Simulation summary

r2SCAN meta-GGA run on FeHgO (C2/m, No. 12), without spin polarization finished: electronic density of states near the Fermi level (within about 0.2 eV) = 0.773 states/eV per atom
HSE06 hybrid DFT run on MoO3-II, -1.5% axial strain in the [100] direction finished: theoretical bandgap energy = 2.88 eV [lab value: unstrained MoO3 (orthorhombic alpha-MoO3, Pnma): band gap 3.2 eV]
WC run on CdSc2SnO6 (R3), +1% uniaxial strain along [0001], other dimensions held finished: theoretical bandgap energy = 2.58 eV
DFT (PBEsol) run on Ba2Pt4GeSb3 (P-4m2, No. 115), ε_biax = +2.4% in the (110) plane finished: total energy per atom referenced to zero strain = 9.096 meV atom⁻¹, average in-plane normal stress (+ tensile, − compressive) = 2.591 GPa
r2SCAN meta-GGA run on Si5C (P2/m), -1.5% biaxial strain in the (001) plane finished: electronic density of states near the Fermi level (within about 0.4 eV) = 0.088 states/eV per atom
DFT (PBEsol) run on Cr7Si (I4/mmm) finished: electronic density of states near the Fermi level (within about 0.2 eV) = 0.657 states/eV per atom
LAK run on HfNbSi2C4 (P3m1, No. 156) finished: theoretical bandgap energy = 0.00 eV
rSCAN run on Rb2SBr4 (I4/mmm, No. 139) finished: heat of formation = -1.21 eV atom⁻¹
DFT (PBEsol) run on TlUF6 (R-3, No. 148) finished: ρ_calc = 6.689 g/cm³, mean nearest-neighbor separation = 2.181 angstrom, a-axis lattice constant = 7.746 angstrom, unit-cell parameter c = 7.976 angstrom, average nearest-neighbor distance at the 12-coordinate Tl site = 3.064 angstrom
SCAN run on ScNi (Pm-3m, No. 221) finished: theoretical bandgap energy = 0.00 eV
PET-OMAD-S (machine-learned potential) run on BaAl2ZrO6 (P4/mmm, No. 123) finished: cell volume per atom = 10.4 Å³ per atom
r²SCAN+D3(BJ) run on In5SbS4Te5 (P3m1, No. 156) finished: electronic density of states near the Fermi level (within about 0.4 eV) = 0.186 states/eV per atom
r²SCAN+rVV10 run on La2Ni2O7 (Fd-3m) finished: cell volume per atom = 12.0 Å³ per atom
r²SCAN+rVV10 run on C8H6O4 (P-1), at 2 GPa finished: cell volume per atom = 8.3 Å³ per atom [lab value: C8H6O4 (P-1) at ambient pressure: volume 9.85 Å³/atom (298 K, diffraction)]
GW (G0W0 from HSE06) run on SnSiO4 (F-43m, No. 216) finished: theoretical bandgap energy = 7.07 eV
EAM (force field) run on Ag8Ni (I4/mmm, No. 139), ε_biax = +1.5% in the (001) plane finished: total energy per atom referenced to zero strain = 1.904 meV atom⁻¹, average in-plane normal stress (+ tensile, − compressive) = 1.170 GPa
r2SCAN meta-GGA run on CaB4O7 (Cmcm), +3.6% biaxial strain in the (001) plane, other dimensions held (remark: doubtful) finished: m_h* (harmonic average over directions) = 2.787 m_e
HISS run on LaCeCu2Si2 (P-3m1, No. 164) finished: electronic density of states near the Fermi level (within about 0.2 eV) = 0.227 states/eV per atom, near-E_F spin polarization = 19.86 %, maximum spin magnetic moment on a single atom = 0.987 μB
PET-MAD-S 1.6 (machine-learned potential) run on Nb5Cd (Cmmm, No. 65) finished: cell volume per atom = 18.5 Å³ per atom
DFT-LDA run on HgTe (P3_221, No. 154) finished: theoretical lowest direct bandgap = 0.571 eV [lab value: HgTe (F-43m): band gap 0 eV (a semimetal, at an unstated temperature)]
WC run on W3SeS (Cmcm, No. 63) (remark: doubtful) finished: electronic density of states near the Fermi level (within about 0.2 eV) = 0.692 states/eV per atom
BEEF-vdW run on Co6TiSi4 (P-6m2, No. 187) (remark: doubtful: it includes the strain energy of another functional's geometry) finished: heat of formation = -0.50 eV atom⁻¹
mBJ run on Sn2LaTaO6 (R-3) finished: m_h* (harmonic average over directions) = 0.814 m_e
rev-vdW-DF2 run on BSe (R-3m) finished: cell volume per atom = 16.3 Å³ per atom